PW91 gives VTiSi (F-43m) a net moment of 1.17 μB per atom.
DFT (r2SCAN) predicts that rhombohedral Li2CoTi3O8 (R-3m, #166) has a net moment of 0.00 μB per atom.
DFT (PBEsol) predicts that Fe2Si (P-3m1) has a net moment of 0.69 μB per atom.
WC gives tetragonal MnFeCo2 (P4mm, #99) (+1% [100] uniaxial strain) (remark: doubtful) a net moment of 0.75 μB per atom.
LDA (VWN) gives orthorhombic MnCoNi2 (Pmmm, #47) a net moment of 0.00 μB per atom.
DFT (PBEsol) predicts that trigonal CoAgCuPd (P3m1, #156) ((0001) biaxial strain, ε = +2.4%) has a net moment of 0.51 μB per atom.
DFT (r2SCAN) predicts that orthorhombic NiCrO4 (Cmcm, #63) (under uniaxial strain of +1% in the [100] direction, other dimensions fixed) has a net moment of 0.33 μB per atom.
DFT (PBEsol) gives orthorhombic CrTiHfN3 (Imm2, #44) ((001) biaxial strain, ε = -1%) a net moment of 0.33 μB per atom.
vdW-DF-C09 predicts that tetragonal Fe2RhCo (P4/mmm, #123) (+1.12% [100]/[001] shear strain) has a net moment of 2.13 μB per atom.
MS2 gives a nanosheet of Mn2VSbSe5 a net moment of 1.32 μB per atom.
HSE06@PBE gives Re2O4Cl5 (P1) (+1.5% biaxial strain in the (001) plane) a net moment of 0.09 μB per atom.
DFT (r2SCAN) gives rhombohedral LiV4Cd3O12 (R-3, #148) a net moment of 0.15 μB per atom.
DFT (PBE) gives orthorhombic NbFeB (Fmmm, #69) a net moment of 0.00 μB per atom.
DFT-LDA gives hexagonal Co4InGa (P-6m2, #187) (remark: doubtful) a net moment of 0.54 μB per atom.
BLYP predicts that WMoCo5Ir (Amm2) has a net moment of 0.23 μB per atom.
PBE+U predicts that rhombohedral MnPtO3 (R-3, #148) has a net moment of 0.00 μB per atom.
AM05 predicts that MnFeAgGe (F-43m) has a net moment of 1.27 μB per atom.
DFT (PBE) gives orthorhombic Ni3BP (Cmcm, #63) a net moment of 0.00 μB per atom.
DFT (PBE) predicts that orthorhombic WVO4 (Pmn21, #31) ((010) biaxial strain, ε = +1.5%) has a net moment of 0.30 μB per atom.
DFT (r2SCAN) gives orthorhombic IrNiCu (Fmm2, #42) (remark: doubtful) a net moment of 0.45 μB per atom.
DFT (PBEsol) predicts that hexagonal Cu2NiSe3 (P-6m2, #187) (under an applied pressure of 4.5 GPa) (remark: doubtful: the smearing may have much effect on the result) has a net moment of 0.00 μB per atom.
DFT (PBEsol) gives monoclinic FeCoNi (P2/m, #10) (-1.6% [001] uniaxial strain) a net moment of 1.65 μB per atom. In experiments on unstrained Fe0.333Co0.333Ni0.333 (alloy, Fm-3m), the saturation moment per atom is 1.702 μB (5 K, SQUID magnetometry).
DFT (r2SCAN) predicts that orthorhombic BaSrNi4O8 (Pmmn, #59) has a net moment of 0.29 μB per atom.
DFT (PBEsol) gives dhcp Co (P63/mmc, #194) a net moment of 1.62 μB per atom. Measurements on Co (close-packed cubic, Fm-3m) find a saturation moment per atom of 1.7 μB.
DFT (PBE) predicts that tetragonal SrRuO3 (I4/mcm, #140) has a net moment of 0.33 μB per atom. In experiments on SrRuO3 (GdFeO3-type orthorhombic perovskite, Pnma), the saturation moment per atom is 0.32 μB (approximate).
PBE+U gives monoclinic Sr3CoRuO6 (C2/c, #15) a net moment of 0.46 μB per atom.
DFT (r2SCAN) gives tetragonal Rb3FeF5 (P4/mbm, #127) a net moment of 0.45 μB per atom.
DFT (r2SCAN) predicts that tetragonal FeCo3PtNi3 (P4mm, #99) (+2% [001] uniaxial strain) has a net moment of 1.43 μB per atom.
WC gives hexagonal Y3TiO6 (P-62m, #189) a net moment of 0.08 μB per atom.
DFT (PBE) gives tetragonal EuZn2Ge2 (I4/mmm, #139) a net moment of 1.40 μB per atom. In the lab, EuZn2Ge2 (I4/mmm) shows a saturation moment per atom of 1.32 μB (powder, in a saturating field, 2 K, magnetization at 5.5 T).
DFT-LDA gives trigonal Ti2VS4Se2 (P3m1, #156) ((0001) biaxial strain, ε = -1%) a net moment of 0.05 μB per atom.
revPBE gives hexagonal RhCu (P-6m2, #187) ((0001) biaxial strain, ε = +2%) (remark: doubtful) a net moment of 0.18 μB per atom.